formula & case & functional & remark & calculated widest gap in the density of states around EF [eV] & expt. \\
\hline
β-InSe & Ta(In), 1 in 16 & HSE06+D3(BJ) & doubtful & 0.604 & undoped InSe (P63/mmc): band gap 1.34 eV (single crystal, 17 K, optical absorption edge) \\